Simulation summary

GGA-PBE run on ZrTiSiGe (Pm), at 6 GPa finished: volume = 16 Å³/atom
DFT-LDA run on Pd-Au-Bi compound Pd2AuBi (Fm-3m) finished: electronic density of states near the Fermi level (within about 0.2 eV) = 0.357 states/eV per atom, avg. Fermi velocity vF = 8.046 10⁵ m/s
PBE+D3(BJ) run on CdI2-type hafnium(IV) selenide, -0.5% uniaxial strain along [11-20] finished: unit cell dimension a = 3.714 Å, lattice constant c = 6.071 Å, mass per unit volume = 7.727 g cm⁻³, average nearest-neighbor distance = 2.666 Å, shortest Hf nearest-neighbour distance = 2.666 Å, largest Hf–ligand distance in the first coordination shell = 2.670 Å; vs measured: unstrained HfSe2 (P-3m1): density = 7.46 g/cm³; unstrained HfSe2 (octahedral coordination, P-3m1): a = 3.748, c = 6.159 Å
vdW-DF-C09 run on SnMoS4 (P-6m2) finished: arithmetic mean of the Voigt and Reuss shear moduli = 28.38 GPa, E_VRH = 73.25 GPa, C11 = 188.2 GPa, C12 = 62.80 GPa, C13 = 15.54 GPa, C33 = 60.25 GPa
GGA-PBEsol run on Sr2TiNbO6 (P4/mmm), on the lattice of Sr2ZrNbO6 finished: electronic density of states near the Fermi level (within about 0.2 eV) = 0.225 states/eV per atom
SCAN run on Ba2HfPbO6 (P4/mmm), +1.5% biaxial strain in the (001) plane finished: calculated electronic band gap = 0.7 eV
MACE-MPA-0 (machine-learned potential) run on BC8 elemental silicon finished: compression modulus = 67 GPa; vs measured: bulk modulus = 117 GPa (Si-III (bc8), pressure derivative fixed at 5, compression)
r²SCAN run on cadmium diiodide (CdI2), isolated sheet, -2% biaxial strain in its plane finished: strain energy = 6.020 meV per atom, mean in-plane 2D stress (positive = tensile) = -0.839 N/m
GGA-PBE run on Cr2Co4Ta2Si7 (chromium cobalt tantalum silicide) (I4/mmm) finished: maximum local spin moment = 1.280 μB
GGA-PBEsol run on Pt-Cu-Sn compound PtCuSn2 (P-3m1), -0.8% biaxial strain in the (0001) plane finished: volume = 19 Å³/atom
MACE-MPA-0 (machine-learned potential) run on GeNiS2 (P-3m1) finished: volume = 17 Å³/atom
DFT-LDA run on SrSi2 (I4/mmm) (remark: doubtful: it includes the strain energy of another functional's geometry) finished: formation energy per atom = 0.1 eV per atom; vs measured: SrSi2 (I41/amd): formation enthalpy = -120.9 kJ/mol (298 K, Knudsen effusion mass spectrometry and weight loss)
PW91 run on Ag2ZnGeS4 (I-42m), on the lattice of Ag2ZnSnS4 finished: calculated electronic band gap = 0.4 eV; vs measured: unstrained Ag2ZnGeS4 (tetragonal, I-42m): band gap = 2.5 eV
PBE+D3 run on In5GaSb6 (Cm) (remark: doubtful: it includes the strain energy of another functional's geometry) finished: formation energy per atom = -0.1 eV per atom
PET-OMAD-S (machine-learned potential) run on MgCu (P4mm) finished: volume = 16 Å³/atom
GGA-PBEsol run on Co2GePt2Si3 (Pm) finished: formation energy per atom = -0.6 eV per atom
GGA-PBE run on thulium (Tm) (P6_3/mmc) finished: electronic density of states near the Fermi level (within about 0.2 eV) = 7.610 states/eV per atom, avg. Fermi velocity vF = 0.477 10⁵ m/s, spin polarization near the Fermi level = -86.57 %, maximum local spin moment = 1.194 μB; vs measured: ordered moment = 7 μB (hexagonal, for Tm, neutron diffraction)
GGA-PBE run on scandium orthotantalate (ScTaO4) (P-4m2) finished: calculated electronic band gap = 2.6 eV
PW91 run on Co3GePtSi3 (R3) (remark: doubtful: it includes the strain energy of another functional's geometry) finished: formation energy per atom = -0.4 eV per atom
DFT-LDA run on Li2NbOsSe6 (lithium niobium osmium selenide) (R3) finished: mass per unit volume = 6.671 g cm⁻³, average nearest-neighbor distance = 2.463 Å, unit cell dimension a = 6.401 Å, lattice constant c = 16.23 Å, average distance from the Se site to its 3 nearest neighbors = 2.488 Å
HSE run on ZrSnS4 (zirconium tin sulfide), isolated sheet finished: calculated electronic band gap = 1.1 eV
rigid-ion Morse (force field) run on BaAl2TiO6 (R32) finished: volume = 11 Å³/atom
WC run on zinc telluride (ZnTe) (F-43m), +3.6% biaxial strain in the (001) plane finished: hole eff. mass (directional harmonic avg.) = 0.133 m₀; vs measured: unstrained ZnTe (F-43m): hole mass = 0.6 m_e (300 K)
rev-vdW-DF2 run on cubic SrTiO3 (Pm-3m), at 10 GPa finished: calculated electronic band gap = 1.9 eV; vs measured: SrTiO3 (cubic perovskite, Pm-3m) at ambient pressure: band gap = 3.1 eV